{"compound": "yttrium scandium aluminum nitride YScAl2N4", "space_group": "I-4m2", "method": "DFT-HSE06", "mean atomic volume [Å^3/atom]": 11}
{"compound": "Al3GaInY2Sb7", "space_group": "Cm", "method": "DFT-HSE06", "calculated band-gap energy [eV]": 0.3}
{"compound": "LiRhCo2C", "space_group": "P4/mmm", "method": "PBEsol+SOC", "density of electronic states g(E) within roughly 0.2 eV on either side of the Fermi level [states/eV per atom]": 0.946, "highest spin magnetic moment among all atomic sites [Bohr magnetons]": 0.910, "magnitude of the largest atomic orbital magnetic moment [Bohr magnetons]": 0.030}
{"compound": "wurtzite gallium monoarsenide", "space_group": "P63mc", "system": "-1.5% isotropic strain within the (11-20) plane", "method": "DFT-HSE06", "a-axis lattice constant [Å]": 3.966, "cell length c [Å]": 6.494, "theoretical density [g/cm³]": 5.364, "mean nearest-neighbour (NN) spacing [Å]": 2.432, "minimum first-shell coordination distance d_min of Ga [Å]": 2.432, "distance from gallium to the furthest atom in its first coordination sphere [Å]": 2.446, "experiment": "unstrained GaAs (F-43m): density 5.32 g/cm³ (semi-insulating); unstrained GaAs (P63mc): a = 3.989, c = 6.564 Å (powder)"}
{"compound": "Cd3HgSe2Te2", "space_group": "R3m", "system": "-2% isotropic strain within the (10-10) plane", "method": "PET-OMAD-S (machine-learned potential)", "strain energy [meV atom⁻¹]": 4.832, "mean in-plane stress (negative in compression) [GPa]": -1.223}
{"compound": "W4Ir2PtAg intermetallic", "space_group": "Pmm2", "system": "+1% equibiaxial strain in (001), other strain components zero", "method": "DFT-PBEsol", "calculated band-gap energy [eV]": 0.0}
{"compound": "TaTi5Fe2", "space_group": "P-4m2", "method": "DFT-HSE06", "formation enthalpy [eV/atom]": 0.4}
{"compound": "MgHgSn2As4", "space_group": "I-4", "method": "r²SCAN50", "calculated band-gap energy [eV]": 2.6}
{"compound": "K2UO4", "space_group": "I4/mmm", "system": "+3% biaxial strain in the (100) plane, other dimensions held", "method": "DFT-r2SCAN", "remark": "without LO-TO splitting", "highest-frequency Γ mode without LO–TO splitting [1/cm]": 678}
{"compound": "ScIn2YN4", "space_group": "Pmm2", "method": "MS2", "calculated band-gap energy [eV]": 0.9}
{"compound": "barium mercury sulfide Ba2HgS3", "space_group": "Pnma", "method": "GW (G₀W₀@r²SCAN)", "calculated band-gap energy [eV]": 2.5}
{"compound": "Y2Ni2Zn intermetallic", "space_group": "Immm", "method": "DFT-r2SCAN", "distance from yttrium to the furthest atom in its first coordination sphere [Å]": 3.489}
{"compound": "Re2Nb2S5Te3", "space_group": "P3m1", "method": "BEEF-vdW", "mean atomic volume [Å^3/atom]": 22}
{"compound": "PtAg3 intermetallic", "space_group": "Pm-3m", "method": "DFT-r2SCAN", "polycrystalline longitudinal sound velocity [km s⁻¹]": 3.811, "transverse elastic wave velocity in the polycrystal [km s⁻¹]": 1.729, "Θ_D (elastic) [K]": 227.4}
{"compound": "Ba2SiGeTe6", "space_group": "P-1", "system": "P-1 site ordering, fraction of unlike pairs = 0%", "method": "SevenNet-l3i5 (machine-learned potential)", "mean atomic volume [Å^3/atom]": 39}
{"compound": "Li2TeCl6", "space_group": "P-31c", "method": "rev-vdW-DF2", "mean atomic volume [Å^3/atom]": 23}